DFT results

Q: What does r2SCAN meta-GGA give for TiScN (R-3m, no. 166) (remark: the magnetic order is undecided)?
A: The net moment is 0.06 μB per atom.

Task: estimate the HSE06 hybrid DFT result for Cu2K4Te2S (Pbcn, no. 60).
Answer: calculated least direct gap 2.77 eV

Task: estimate the r2SCAN meta-GGA result for BeSi2C3 (P63/mmc, no. 194).
Answer: volume 9.2 Å³ per atom

Q: What does r2SCAN meta-GGA give for TiMnN2 (P4/mmm, no. 123)?
A: The density is 5.79 g/cm³, the energy above competing phases is 0 meV/atom, the cohesive energy is 5.64 eV/atom and the states at Fermi level is 0.34 per eV per atom.

Task: estimate the r2SCAN meta-GGA result for TiZr2KN4 (R-3m, no. 166).
Answer: net moment 0.00 μB per atom

Task: estimate the HSE06 hybrid DFT result for AgBa2NaTe2F2 (P-4m2, no. 115).
Answer: volume 26.3 Å³ per atom

Q: What does r2SCAN meta-GGA give for Os2Zr (P63/mmc, no. 194)?
A: The volume is 16.7 Å³ per atom.
When Os2Zr (P63/mmc) is measured, the volume is 16.57 Å³/atom (diffraction).

Task: estimate the r²SCAN+rVV10 result for AlIn3Cs4Si2P8 (P21212, no. 18).
Answer: volume 27.7 Å³ per atom